Simulation summary

At the r2SCAN level, CaMgAu2In2 [P-3m1] shows a formation energy of -0.57 eV atom⁻¹. At the r2SCAN level, Cd2YAsO6 [R3] shows a formation energy of -1.97 eV atom⁻¹. At the PET-OMat-S (machine-learned potential) level, RbLiMgCl4 [I4mm] shows a formation energy of -1.92 eV atom⁻¹. According to SevenNet-0+D3(BJ) (machine-learned potential), SrAgI2Br [C2] has a formation energy of -1.45 eV atom⁻¹. At the r²SCAN+SOC level, Pd4Au3Al [I4/mmm] shows a formation energy of -0.38 eV atom⁻¹. According to AM05, La2B3C [Imm2] (remark: doubtful: it includes the strain energy of another functional's geometry) has a formation energy of -0.24 eV atom⁻¹. At the HSE06 level, RbNaHgF6 [P312] shows a formation energy of -1.65 eV atom⁻¹. At the rVV10 level, HfPt3S3Se5 [Pm] shows a formation energy of -0.62 eV atom⁻¹. According to optB88-vdW, TiRu2IrAl2 [Cmmm] (remark: doubtful: it includes the strain energy of another functional's geometry) has a formation energy of -0.84 eV atom⁻¹. According to HSE06, B2 TiRu [Pm-3m] (remark: doubtful: it includes the strain energy of another functional's geometry) has a formation energy of -1.02 eV atom⁻¹. Experiment gives TiRu (Pm-3m) a formation enthalpy of -154 kJ/mol (calorimetry). At the r2SCAN level, AlLaCu [P4/nmm] shows a formation energy of -0.36 eV atom⁻¹. At the HSE06 level, ordered Sr0.5Ca0.5O [P4/mmm] shows a formation energy of -2.83 eV atom⁻¹. At the PET-OMat-S (machine-learned potential) level, Ta2IrCo5 [Amm2] shows a formation energy of -0.32 eV atom⁻¹. At the RPA@r²SCAN level, HfTiMoPd [P4mm] shows a formation energy of -0.42 eV atom⁻¹. According to r²SCAN+rVV10, ScIrCo4 [F-43m] (remark: doubtful: it includes the strain energy of another functional's geometry) has a formation energy of -0.26 eV atom⁻¹. According to r2SCAN, Ga6PSb5 [Pmm2] has a formation energy of -0.25 eV atom⁻¹. At the PBEsol level, Ba3ZrSnPbO9 [P3m1] shows a formation energy of -2.50 eV atom⁻¹. At the LDA level, InGaZnO4 [Imma] shows a formation energy of -1.86 eV atom⁻¹. At the OFR2 level, ordered Mg0.5Zn0.5S [P-4m2] shows a formation energy of -1.19 eV atom⁻¹. At the r2SCAN level, ScZrBi [I4/mmm] shows a formation energy of -0.59 eV atom⁻¹. At the HSE06 level, ordered Sn0.4Si0.1Ge0.5 [R3m] shows a formation energy of 0.07 eV atom⁻¹. At the RPA@r²SCAN level, ordered LiZnP0.5Sb0.5 [R3m] (remark: doubtful: it includes the strain energy of another functional's geometry) shows a formation energy of -0.51 eV atom⁻¹. At the PET-OMAD-S (machine-learned potential) level, Y2ZrN3 [P-3m1] shows a formation energy of -1.93 eV atom⁻¹. According to LDA, Mg3Hg3Se5Te [P3m1] has a formation energy of -0.64 eV atom⁻¹. At the AM05 level, RbAlSi [P-6m2] shows a formation energy of 0.00 eV atom⁻¹. At the r²SCAN+SOC level, SrZnSi [P63/mmc] shows a formation energy of -0.52 eV atom⁻¹. According to HSE06, Ti4GeC2S [P-6m2] (remark: doubtful: it includes the strain energy of another functional's geometry) has a formation energy of -1.18 eV atom⁻¹. At the LAK level, YVB4 [P6/mmm] shows a formation energy of -0.67 eV atom⁻¹. According to PBEsol+SOC, SrAu3Zn2 [P6/mmm] (remark: doubtful: it includes the strain energy of another functional's geometry) has a formation energy of -0.46 eV atom⁻¹. According to r2SCAN, ordered Hg0.25Zn0.75Se0.75Te0.25 [P3m1] has a formation energy of -0.59 eV atom⁻¹. At the r²SCAN-L level, ordered WSi0.5Ge1.5 [Amm2] shows a formation energy of 0.11 eV atom⁻¹. According to r2SCAN, Ru3Co2Al5 [P4/mmm] has a formation energy of -0.63 eV atom⁻¹.